trigonal Zn2BaAs2 [P-3m1, trigonal], biaxial ε_∥ = +2%, (0001) plane by r²SCAN-L → volume per atom 24.7 Å³/atom [experiment: unstrained Zn2BaAs2 (Pnma): volume = 23.19 Å³/atom (diffraction)]
tetragonal YMg4La3 [P4/mmm, tetragonal] by DFT-HSE06 → volume per atom 30.6 Å³/atom
Bi2OS2 [P21/c] by SevenNet-0 (machine-learned potential) → volume per atom 22.3 Å³/atom
In3Al2As2Sb3 [R3m], -2% biaxial strain in the (0001) plane by DFT-PBEsol → volume per atom 28.9 Å³/atom
tetragonal Al2InVCa2S8 [P-42m, tetragonal] by r²SCAN+rVV10 → volume per atom 22.6 Å³/atom
monoclinic GeSi13 [Cm, monoclinic], at 1 gigapascals by PET-OMat-S (machine-learned potential) → volume per atom 20.4 Å³/atom
orthorhombic AgPtIr2W4 [Pmm2, orthorhombic] by PET-MAD-S 1.6 (machine-learned potential) → volume per atom 15.2 Å³/atom
cubic GaNiV6 [Pm-3, cubic] by DFT-r2SCAN → volume per atom 13.0 Å³/atom
hexagonal OsO3 [P6/mmm, hexagonal] by DFT-HSE06 → volume per atom 10.1 Å³/atom
orthorhombic perovskite TiBaO3 by DFT-PBEsol → volume per atom 12.7 Å³/atom [experiment: volume = 12.85 Å³/atom (diffraction)]
orthorhombic CoFe3 [Immm, orthorhombic] by DFT-PBEsol → volume per atom 11.1 Å³/atom
Sr3PtIn3Sn2 [P-62m], -0.5% uniaxial strain along [0001] by PET-OMat-S (machine-learned potential) → volume per atom 28.6 Å³/atom